AgO4I (I-42m), +0.8% biaxial strain in the (001) plane
functional: PBE+D3(BJ)
mean atomic volume: 16.5 Å^3/atom
lab value: unstrained AgO4I (I41/a): volume = 14.51 Å³/atom (diffraction)

TlNaI2 (P4/mmm)
functional: DFT-PBEsol
mean atomic volume: 33.6 Å^3/atom

ZnSiSe3 (Cm)
functional: rVV10
mean atomic volume: 24.6 Å^3/atom

Fe2Co3Ni3 (Pmmm), +4.5% biaxial strain in the (001) plane
functional: MEAM (force field)
mean atomic volume: 11.7 Å^3/atom

CoCu5Sn6 (R-3), -3% biaxial strain in the (0001) plane
functional: DFT-PBE
mean atomic volume: 18.2 Å^3/atom

Nb4CN3 (Amm2), Amm2 order
functional: MACE-MPA-0 (machine-learned potential)
mean atomic volume: 11.1 Å^3/atom

Ti2GeSi3 (C222), -0.75% uniaxial strain along [001]
functional: PET-OMAD-S (machine-learned potential)
mean atomic volume: 14.2 Å^3/atom

Al3Cu2 (P-3m1)
functional: MACE-MPA-0 (machine-learned potential)
mean atomic volume: 14.8 Å^3/atom

Mn3Sn (P63/mmc), +1% biaxial strain in the (0001) plane
functional: DFT-PBEsol
mean atomic volume: 13.4 Å^3/atom

Pb3Si3N8 (R3)
functional: PET-MAD-S 1.6 (machine-learned potential)
mean atomic volume: 13.0 Å^3/atom

BaB6 (Pm-3m)
functional: DFT-PBE
mean atomic volume: 11.1 Å^3/atom
lab value: volume = 11.11 Å³/atom (diffraction)

BiScO3 (R3c), -1.5% biaxial strain in the (0001) plane
functional: DFT-PBEsol
mean atomic volume: 13.2 Å^3/atom
lab value: unstrained BiScO3 (C2): volume = 13.73 Å³/atom (diffraction)

Mg2GeO4 (P-3m1), -0.5% biaxial strain in the (0001) plane
functional: DFT-PBE
mean atomic volume: 11.3 Å^3/atom
lab value: unstrained Mg2GeO4 (Fd-3m): volume = 10.01 Å³/atom (diffraction)

β-Ta (P4_2/mnm), +1% biaxial strain in the (001) plane
functional: SevenNet-0 (machine-learned potential)
mean atomic volume: 18.8 Å^3/atom
lab value: unstrained Ta (P-421m): volume = 18.34 Å³/atom (diffraction)

AgRuOS (R3m)
functional: MACE-MPA-0 (machine-learned potential)
mean atomic volume: 14.0 Å^3/atom

Ti4HfCN4 (R3m), -1.5% biaxial strain in the (0001) plane
functional: DFT (LDA)
mean atomic volume: 9.5 Å^3/atom

SnGe2Si3N8 (C2), -0.8% biaxial strain in the (001) plane
functional: PET-OMat-S (machine-learned potential)
mean atomic volume: 11.2 Å^3/atom

CsPbIClBr (Pmmm)
functional: DFT-PBEsol
mean atomic volume: 41.7 Å^3/atom

α-PbO, -1% biaxial strain in the (001) plane
functional: DFT (LDA)
mean atomic volume: 18.7 Å^3/atom
lab value: unstrained PbO (P4/nmm): volume = 19.63 Å³/atom (78 K, diffraction)

Pb2TiSnO6 (Pmm2), -0.5% uniaxial strain along [100]
functional: DFT-r2SCAN
mean atomic volume: 13.2 Å^3/atom

Sc3Ga2N5 (I4/mmm)
functional: PET-OMat-S+D3(BJ) (machine-learned potential)
mean atomic volume: 10.7 Å^3/atom

CdSnS2 (P4mm)
functional: r²SCAN+rVV10
mean atomic volume: 24.4 Å^3/atom

InAl5N6 (Cm)
functional: DFT-PBE
mean atomic volume: 11.5 Å^3/atom

rock-salt YN (Fm-3m)
functional: DFT-PBEsol
mean atomic volume: 14.3 Å^3/atom
lab value: volume = 14.65 Å³/atom (diffraction)

NiPdRh4S8 (F-43m)
functional: DFT-PBE
mean atomic volume: 17.0 Å^3/atom

Li3AgV2F12 (P1)
functional: PBE+U
mean atomic volume: 12.5 Å^3/atom

InGa3Al2N6 (Cm), +1% biaxial strain in the (001) plane
functional: DFT-PBE
mean atomic volume: 12.2 Å^3/atom

TiTaC2 (P2/m), +0.75% uniaxial strain along [001]
functional: DFT-r2SCAN
mean atomic volume: 10.7 Å^3/atom

Zr3TiO8 (P-4m2)
functional: revPBE
mean atomic volume: 11.5 Å^3/atom

CrMnB8 (C2/m), +1.5% biaxial strain in the (001) plane
functional: DFT-PBEsol
mean atomic volume: 7.4 Å^3/atom

CrSi2 (P6422)
functional: PW91
mean atomic volume: 12.0 Å^3/atom
lab value: volume = 12.02 Å³/atom (diffraction)

Pb2TiMnO6 (P4/mmm), -2.4% uniaxial strain along [110]
functional: DFT (LDA)
mean atomic volume: 11.2 Å^3/atom